{"formula": "TaSbO5", "sg": "P4/nmm", "xc": "rMS-RPBEl", "calculated band gap Eg [eV]": 2.77}
{"formula": "WRu2VC4", "sg": "Pmm2", "xc": "r2SCAN meta-GGA", "density of states within about 0.2 eV of the Fermi energy [states/eV per atom]": 0.195}
{"formula": "NaGaAs", "sg": "C2/m", "case": "(001) plane strained biaxially by -2%", "xc": "r2SCAN meta-GGA", "remark": "without LO-TO splitting", "highest optical phonon frequency at Γ [cm⁻¹]": 275}
{"formula": "InMnGaF6", "sg": "P312", "case": "(0001) plane strained biaxially by +3%", "xc": "r2SCAN+rVV10", "atomic volume [A^3/atom]": 16.2}
{"formula": "wurtzite ZnO", "sg": "P63mc", "experiment": "band gap 3.37 eV (wurtzite, bulk)", "xc": "DD-r2SCANH", "calculated band gap Eg [eV]": 2.77}
{"formula": "Cu3NbSe3Te", "sg": "R3m", "xc": "r2SCAN meta-GGA", "electron effective mass [m_0]": 1.03}
{"formula": "PdNi3Si2", "sg": "P4mm", "xc": "HSE06 hybrid DFT", "calculated band gap Eg [eV]": 0.00}
{"formula": "Ba3SrGe2S8", "sg": "Pm", "case": "on the lattice of Ba3SrGe2Se8", "xc": "HSE06 hybrid DFT", "calculated band gap Eg [eV]": 3.52}
{"formula": "tantalum digermanide", "sg": "I4/mmm", "experiment": "TaGe2 (P6222): volume 15.79 Å³/atom (diffraction)", "xc": "mBEEF", "atomic volume [A^3/atom]": 15.7}
{"formula": "ordered Zn0.5Cd0.25Hg0.25S0.75Se0.25", "sg": "Pm", "xc": "PET-OMAD-S (machine-learned potential)", "lowest zone-center optical phonon frequency (negative if imaginary) [cm⁻¹]": 26.96}
{"formula": "HgZn2SeTe2", "sg": "Imm2", "xc": "HISS", "calculated band gap Eg [eV]": 1.45}
{"formula": "Ta2NbIn", "sg": "P4/mmm", "case": "in the unit cell of Zr2NbIn", "xc": "WC", "density of states within about 0.2 eV of the Fermi energy [states/eV per atom]": 0.571}
{"formula": "TiRhBi", "sg": "F-43m", "xc": "HSE06 hybrid DFT", "atomic volume [A^3/atom]": 19.8}
{"formula": "NbSi3C3Sn", "sg": "Pm", "xc": "r2SCAN meta-GGA", "lowest zone-center optical phonon frequency (negative if imaginary) [cm⁻¹]": 114.8}
{"formula": "Lu3SeS2", "sg": "P-3m1", "xc": "HSE06 hybrid DFT", "formation enthalpy [eV per atom]": -1.90}
{"formula": "PtAu", "sg": "R-3m", "xc": "HSE03", "density of states within about 0.2 eV of the Fermi energy [states/eV per atom]": 0.375, "avg. Fermi velocity vF [10⁵ m/s]": 9.670}